DFT results

formula; space group; system; functional; remark; result; lab value
Au2Cu3In; P-62m, #189; -; HSE06 hybrid DFT; -; theoretical electronic band gap 0.00 eV; -
Cu6IrRh; P4/mmm, #123; -; HSE06 hybrid DFT; doubtful; density of states N(E) averaged over approximately E_F ± 0.2 eV 0.572 states/eV per atom; -
1T-palladium diselenide; -; -; vdW-DF2; without LO-TO splitting; ω_max(Γ) 200 cm^-1; PdSe2 (orthorhombic puckered pentagonal layered, Pbca): highest zone-centre phonon 271.5 cm⁻¹ (300 K, Raman)
ordered Zn2Se0.5S0.5Po; I-4, #82; -; r2SCAN meta-GGA; -; "mass density 6.344 g/cc; avg. NN distance r_NN 2.468 Å; cell parameter a 5.928 Å; c 11.78 Å; mean distance between the zinc site and the 4 closest atoms 2.570 Å"; -
Zr2N; I41/amd; -; DFT (PBEsol); without LO-TO splitting; ω_max(Γ) 549 cm^-1; -
ordered Zr0.5Ti0.5GeO4; Immm, #71; -; RPA@r2SCAN; doubtful: the cell and its end members may not have kept one structure; ΔH_mix relative to TiGeO4 (Cmmm) and ZrGeO4 (Cmmm) 3.800 meV atom⁻¹; -
Ba3Zn3AsP2H3; R3; -; DFT (PBEsol); -; volume 19.0 Å^3/atom; -
In5N3Sb2; R-3m, #166; on the lattice of In5N3As2; DFT (PBEsol); -; density of states N(E) averaged over approximately E_F ± 0.2 eV 0.277 states/eV per atom; -
CrMoPd8; P4/m; on the lattice of CrMoNi8; r2SCAN+rVV10; -; density of states N(E) averaged over approximately E_F ± 0.2 eV 0.624 states/eV per atom; -
MoP2; Cmc21; -; HSE12s; without LO-TO splitting; ω_max(Γ) 568 cm^-1; -
chalcopyrite cadmium tin arsenide; -; +1.6% biaxial strain in the (110) plane, other dimensions held; DFT-LDA; -; "E_strain 5.769 meV atom⁻¹; half-trace of the in-plane stress tensor (compression negative) 2.051 GPa"; -
InAlBi2; R3m; on the lattice of InAlSb2; r2SCAN meta-GGA; -; "avg. NN distance r_NN 2.730 Å; mean distance between the bismuth site and the 4 closest atoms 2.758 Å"; -